Simulation summary

Task: estimate the DFT (r2SCAN) result for Co9S8 [Fm-3m] (-2% biaxial strain in the (001) plane).
Answer: calculated E_gap 0.0 eV
As measured, unstrained Co9S8 (Fm-3m) has a band gap of 0 eV (metallic, no gap).

Q: What does DFT (PBEsol) give for Cl2La2P2Sr [Cc, #9] (-0.5% biaxial strain in the (001) plane)?
A: The calculated E_gap is 1.0 eV.

Task: estimate the DFT (LDA) result for intermetallic FeCoPdCu [Pmmm, #47].
Answer: calculated E_gap 0.0 eV

Task: estimate the LDA (VWN) result for the lead germanide PbGe [I-4m2, #119].
Answer: calculated E_gap 0.0 eV

Q: What does revPBE give for ordered Mg0.8Zn0.2O [I4/m, #87]?
A: The calculated E_gap is 3.1 eV.

Q: What does HSE06@PBE give for the lithium hafnium oxide Li8HfO6 [R-3, #148] (+3.6% biaxial strain in the (0001) plane)?
A: The calculated E_gap is 6.8 eV.

Q: What does DFT (LDA) give for ordered Sc0.75In0.25N [Pm-3m, #221] (at 15 GPa) (remark: doubtful: the gap is so narrow that the bands may be crossed or inverted)?
A: The calculated E_gap is 0.1 eV.

Q: What does HSE06+D3(BJ) give for tin monoxide [Pmn2_1, #31]?
A: The calculated E_gap is 2.0 eV.
In experiments on SnO (P4/nmm), the band gap is 0.7 eV (indirect, optical absorption).

Task: estimate the HSE06@PBE result for InGa2P3 [P3m1] (+1% biaxial strain in the (0001) plane).
Answer: calculated E_gap 1.7 eV

Task: estimate the DFT (r2SCAN) result for ZrSn3O8 [P3m1].
Answer: calculated E_gap 2.8 eV

Q: What does DFT (r2SCAN) give for Al2NP [P3m1, #156] (-0.75% biaxial strain in the (0001) plane)?
A: The calculated E_gap is 0.0 eV.

Q: What does rSCAN give for intermetallic NbW2Mo2 [Fmm2, #42] (+1.5% biaxial strain in the (001) plane, other dimensions held)?
A: The calculated E_gap is 0.0 eV.

Q: What does optB88-vdW give for C2Si3 [Cm] (-3.6% uniaxial strain along [100])?
A: The calculated E_gap is 0.0 eV.

Task: estimate the DFT (PBE) result for tantalum tetratelluride [P4/mcc, #124].
Answer: calculated E_gap 0.0 eV
When it is measured, the band gap is 0 eV (metallic, no gap).

Task: estimate the r2SCAN+SOC result for the tantalum bromide Ta2Br [C2/m, #12].
Answer: calculated E_gap 0.0 eV

Q: What does mBJ give for the copper titanium tin oxide Cu2TiSnO6 [R3, #146]?
A: The calculated E_gap is 0.0 eV.

Task: estimate the PBE0@PBE result for quartz-type boron phosphate.
Answer: calculated E_gap 10.0 eV

Q: What does DFT (LDA) give for CGeSn2 [R3m, #160] (-1.5% biaxial strain in the (10-10) plane)?
A: The calculated E_gap is 0.0 eV.

Q: What does DFT (PBEsol) give for intermetallic Cs5Sr2Bi3 [I4/mmm, #139]?
A: The calculated E_gap is 0.0 eV.

Task: estimate the HSE06@PBE result for the magnesium tin sulfide Mg2SnS4 [Pnma, #62] (+2.4% uniaxial strain along [010], other dimensions held).
Answer: calculated E_gap 3.1 eV
Measurements on unstrained Mg2SnS4 (orthorhombic, Pnma) find a band gap of 2.05 eV (approximate).

Q: What does r2SCAN+rVV10 give for ordered W0.75Mo0.25S2 [P-6m2, #187]?
A: The calculated E_gap is 0.9 eV.
Experiment gives W0.75Mo0.25S2 (alloy, P63/mmc) a band gap of 2.27 eV (1 layer, 300 K, scanning tunnelling spectroscopy).

Task: estimate the DFT (PBEsol) result for a 2D form of ClPW.
Answer: calculated E_gap 0.8 eV

Task: estimate the rev-vdW-DF2 result for the scandium yttrium aluminum nitride ScYAlN3 [P3m1, #156].
Answer: calculated E_gap 2.2 eV

Q: What does PW91 give for the silver antimonide Ag3Sb [Pm-3m, #221] (at 20 GPa)?
A: The calculated E_gap is 0.0 eV.
Measurements on Ag3Sb (phase not stated) at ambient pressure find a band gap of 0 eV (metallic, no gap).

Q: What does vdW-DF-cx give for ordered Si1.5Ge0.5C [I-4m2, #119]?
A: The calculated E_gap is 0.0 eV.

Task: estimate the DFT (PBEsol) result for intermetallic TiCoIrAl [P4mm, #99].
Answer: calculated E_gap 0.0 eV

Task: estimate the DFT (PBE) result for LaScAl2O6 [Imm2] (+1.5% uniaxial strain along [001], other dimensions held).
Answer: calculated E_gap 3.6 eV

Task: estimate the hybrid DFT (HSE06) result for the scandium gallium oxide ScGaO3 [R32, #155].
Answer: calculated E_gap 5.4 eV

Task: estimate the GLLB-SC result for Y2InN3 [P-3m1] (+2% uniaxial strain along [0001], other dimensions held).
Answer: calculated E_gap 2.1 eV

Task: estimate the HSE06@PBE result for Ruddlesden-Popper barium orthostannate.
Answer: calculated E_gap 4.3 eV

Q: What does GW (G₀W₀@PBE) give for ordered AlP0.5As0.5 [R3m, #160] (+0.5% uniaxial strain along [0001])?
A: The calculated E_gap is 2.0 eV.

Task: estimate the PBE+D3(BJ) result for intermetallic Ba2Bi [I4/mmm, #139].
Answer: calculated E_gap 0.0 eV